Crystal	Space group	System	Theory	Remark	Formation energy [eV per atom]	lab value
orthorhombic NaLiTa2Se6	Cmmm	-	TPSS	-	-0.7	-
orthorhombic YCo6Ga6	Immm	-	DFT-PBE	-	-0.3	-
CaEu2Al3Ge3	P63/mmc	-	PBE+U	-	-0.5	-
tetragonal SnSrHf2O6	P4/mmm	-	DFT (r2SCAN)	-	-3.2	-
ZrSnS4	-	atomically thin sheet	revPBE	-	-0.9	-
LuNbSe6	-	atomically thin sheet	MACE-MPA-0 (machine-learned potential)	doubtful	-0.9	-
orthorhombic GaSb (gallium(III) antimonide)	Immm	-	PET-OMat-S (machine-learned potential)	-	0.0	GaSb (cubic, F-43m): formation enthalpy = -42 kJ/mol
hexagonal ordered Ta0.5Nb0.5N	P-6m2	-	PET-OMat-S (machine-learned potential)	-	-1.2	-
monoclinic Cu2NiSn	Pm	-	DFT-PBE	doubtful: it includes the strain energy of another functional's geometry	0.0	Cu2NiSn (alloy, Fm-3m): formation enthalpy = -56.39 kJ/mol, or -0.1461 eV/atom (298 K, tin solution drop calorimetry)
monoclinic FeCo2Pd	C2/m	-	DFT-PBEsol	-	0.2	-
trigonal ordered Sc0.5In0.5N	P-3m1	-	DFT (LDA)	doubtful: it includes the strain energy of another functional's geometry	-1.1	-
rhombohedral PbRuP2	R3m	-	DFT-PBEsol	-	0.1	-
orthorhombic BiTaO4 (bismuth orthotantalate)	Cmmm	-	DFT (LDA)	doubtful: it includes the strain energy of another functional's geometry	-2.4	-
tetragonal Sr3HfTi2O9	P4/mmm	-	DFT-PBE	-	-3.2	-
monoclinic SiGe2N4	P21/m	-	PET-MAD-S 1.6 (machine-learned potential)	-	-0.6	-
tetragonal InAuO	P4/mmm	-	DFT (r2SCAN)	doubtful: it relaxed to a cell whose proportions differ from the given one's by over 8%	0.0	-
monoclinic ordered Ga0.25In0.75P	Cm	-	DFT-PBEsol	-	-0.2	-
rhombohedral ordered Sc0.8Ga0.2N	R-3m	-	DFT (r2SCAN)	-	-1.8	-
tetragonal NiSi2 (nickel disilicide)	I4/mmm	-	DFT (LDA)	-	0.0	NiSi2 (Fm-3m): formation enthalpy = -86.5 kJ/mol, or -0.299 eV/atom (298 K)
cubic NiCu2	Fm-3m	-	DFT (LDA)	-	0.5	-
trigonal Hf4Pb4C5Ge3	P3m1	-	vdW-DF-C09	doubtful: it includes the strain energy of another functional's geometry	0.7	-
monoclinic CoSn2P2O10	P21/c	-	PBE+U	-	-2.3	-
rhombohedral TlGaPAs	R3m	-	DFT (LDA)	-	0.0	-
Pb3HgS4	P3m1	-	DFT-PBEsol	-	-0.3	-
monoclinic Nb3MoSi8	P2/m	-	optB86b-vdW	doubtful: it includes the strain energy of another functional's geometry	-0.4	-
orthorhombic La3Si2N3O4	Immm	-	DFT-PBE	-	-2.2	-
tetragonal Pb2InTaO6 (lead indium tantalate)	P4/mmm	-	MACE-MPA-0 (machine-learned potential)	-	-1.9	-
hexagonal LiZnC12	P6/mmm	-	DFT-PBEsol	-	0.1	-
Al4AsPS3	P-6m2	-	PBE+D3(BJ)	doubtful: it includes the strain energy of another functional's geometry	-0.5	-
tetragonal CaF2 (calcium difluoride)	P42/mnm	-	DFT-PBE	-	-3.9	CaF2 (Fm-3m): formation enthalpy = -1228 kJ/mol, or -4.2425 eV/atom (298 K)
cubic MgNiTi4O8	F-43m	-	DFT-PBEsol	-	-2.7	-
monoclinic ScYGa2N4	Pm	-	DFT-PBEsol	-	-1.1	-